Computed values

We ran r2SCAN+rVV10 on trigonal CaMg<sub>5</sub>Bi<sub>4</sub> (P-3m1, #164) and found that its bulk modulus is 41 GPa.
We ran r2SCAN meta-GGA on rhombohedral Tl<sub>2</sub>BaO<sub>2</sub> (R-3m, #166) and found that its bulk modulus is 29 GPa.
We ran r2SCAN+rVV10 on hexagonal ordered GaTe<sub>0.5</sub>Se<sub>0.5</sub> (P-6m2, #187) and found that its bulk modulus is 29 GPa.
When Ba3Pd6Pb5 (Immm) is calculated with r2SCAN meta-GGA, the bulk modulus is 57 GPa.
We ran r2SCAN meta-GGA on cubic Hf<sub>2</sub>PtCu (Fm-3m, #225) and found that its bulk modulus is 167 GPa.
When Sc2SiI2 (R-3m) is calculated with r2SCAN meta-GGA, the bulk modulus is 21 GPa.
When monoclinic Zr<sub>6</sub>P<sub>2</sub>N (C2/m, #12) is calculated with r2SCAN meta-GGA, the bulk modulus is 147 GPa.
We ran r2SCAN meta-GGA on tetragonal YCu<sub>4</sub>Zn<sub>2</sub> (I4/mmm, #139) and found that its bulk modulus is 114 GPa.
When SmMn2O5 (Pbam) is calculated with r2SCAN meta-GGA, the bulk modulus is 178 GPa.
We ran r2SCAN meta-GGA on hP16-WB<sub>3</sub> and found that its bulk modulus is 299 GPa.
When rhombohedral Gd<sub>3</sub>CuO<sub>6</sub> (R-3, #148) is calculated with r2SCAN+U, the bulk modulus is 133 GPa.
When triclinic CuTiO<sub>3</sub> (P-1, #2) is calculated with r2SCAN+U, the bulk modulus is 143 GPa.
We ran r2SCAN meta-GGA on rhombohedral Ca<sub>2</sub>Ni<sub>7</sub> (R-3m, #166) and found that its bulk modulus is 122 GPa.
We ran r2SCAN meta-GGA on tetragonal Ru<sub>3</sub>ZnSi<sub>2</sub> (P4/mmm, #123) and found that its bulk modulus is 241 GPa.
We ran r2SCAN+U on Sr3Fe3NbSi2O14 (P321) and found that its bulk modulus is 96 GPa.
When LaCrO₃ (lanthanum orthochromite) (Pnma) is calculated with r2SCAN+U, the bulk modulus is 185 GPa. Experiment gives it a bulk modulus of 188 GPa (high-pressure neutron powder diffraction at room temperature).